{"formula": "GdOsGa3", "sg": "Pm-3m", "xc": "r²SCAN", "shear modulus G [GPa]": 70, "E-modulus [GPa]": 178}
{"formula": "willemite-II N4Si3", "sg": "I-43d", "xc": "r²SCAN", "formation energy [eV atom⁻¹]": -1.2, "measured": "N4Si3 (phase not stated): formation enthalpy = -787.8 kJ/mol, or -1.166 eV/atom (298.15 K)"}
{"formula": "Ba2FeO6Ru", "sg": "P63mc", "xc": "r²SCAN", "D_calc [g cm⁻³]": 6.43, "crystal binding energy relative to isolated atoms [eV atom⁻¹]": 5.40}
{"formula": "NbRb6Se8Ta", "sg": "F-43m", "xc": "HSE06", "net magnetization [μ_B/atom]": 0.0}
{"formula": "GePtU", "sg": "I41md", "xc": "r²SCAN", "site magnetic moment (max.) [μ_B]": 2.43, "spontaneous magnetization [T]": 0.00, "absolute value of the spin polarization at EF [%]": 0.0, "energy of the lowest non-ferromagnetic order relative to the ferromagnetic state [meV per magnetic atom]": -26}
{"formula": "AuCl2Li", "sg": "P42/mbc", "xc": "r²SCANh", "volume per atom [Å3/atom]": 23}
{"formula": "BaPo2Ra", "sg": "R-3m", "xc": "r²SCAN", "mean linear thermal expansion coefficient at room temperature within the full quasi-harmonic approximation (r2SCAN) [×10⁻⁶ K⁻¹]": 16.7, "fraction of the positive contribution to thermal expansion canceled by modes with negative Grüneisen parameters at room temperature (r2SCAN) [%]": 0.0}
{"formula": "Be8SiAs4", "sg": "I-4m2", "xc": "r²SCAN", "calculated Eg (direct) [eV]": 0.22}
{"formula": "K2Sn2Se5", "sg": "C2/c", "xc": "r²SCAN+rVV10", "formation energy [eV atom⁻¹]": -0.9}
{"formula": "HfSeSi", "sg": "P4/nmm", "xc": "r²SCAN", "volume per atom [Å3/atom]": 19, "measured": "volume = 18.27 Å³/atom (diffraction)"}
{"formula": "Cd2F8Hf", "sg": "I-42m", "xc": "r²SCAN+rVV10", "calculated energy band gap [eV]": 5.3}
{"formula": "B4 MgS", "xc": "DD-RSH-CAM", "calculated energy band gap [eV]": 5.6}
{"formula": "Li2N3VY", "sg": "C2/m", "xc": "HSE06", "calculated Eg (direct) [eV]": 1.26}
{"formula": "elpasolite Br6CeCs2Li", "xc": "r²SCAN", "formation energy [eV atom⁻¹]": -2.1}
{"formula": "Cu2F12Mg5", "sg": "C2/m", "xc": "r²SCAN+rVV10", "volume per atom [Å3/atom]": 11}
{"formula": "Br7Lu2Rb", "sg": "P21/m", "xc": "PBE", "D_calc [g cm⁻³]": 4.06, "ΔE vs. competing phases [meV atom⁻¹]": 15, "crystal binding energy relative to isolated atoms [eV atom⁻¹]": 3.70}
{"formula": "Cl2Li5N", "sg": "Immm", "xc": "DD-r²SCANH", "smallest vertical gap relative to the band gap Eg, both from DD-r2SCANH [eV]": 0.24}
{"formula": "AuCsO2", "sg": "Pnma", "xc": "r²SCAN+rVV10", "net magnetization [μ_B/atom]": 0.0}
{"formula": "Ga2KMnO5", "sg": "C2/m", "xc": "r²SCAN+U", "calculated Eg (direct) [eV]": 2.49}
{"formula": "Cs2Cu4ClF11", "sg": "C2", "xc": "HSE06", "calculated energy band gap [eV]": 2.1}
{"formula": "BrRb", "sg": "P63/mmc", "xc": "HSE06", "calculated Eg (direct) [eV]": 5.21, "measured": "BrRb (NaCl structure, Fm-3m): band gap = 7.51 eV"}
{"formula": "Cu3KTe2", "sg": "C2/m", "xc": "PBE", "D_calc [g cm⁻³]": 5.54, "ΔE vs. competing phases [meV atom⁻¹]": 19, "crystal binding energy relative to isolated atoms [eV atom⁻¹]": 3.03}
{"formula": "BiCs3Se3", "sg": "P213", "xc": "r²SCAN+rVV10", "net magnetization [μ_B/atom]": 0.0}
{"formula": "CrFeSi2", "sg": "P21", "xc": "r²SCAN", "calculated energy band gap [eV]": 0.0}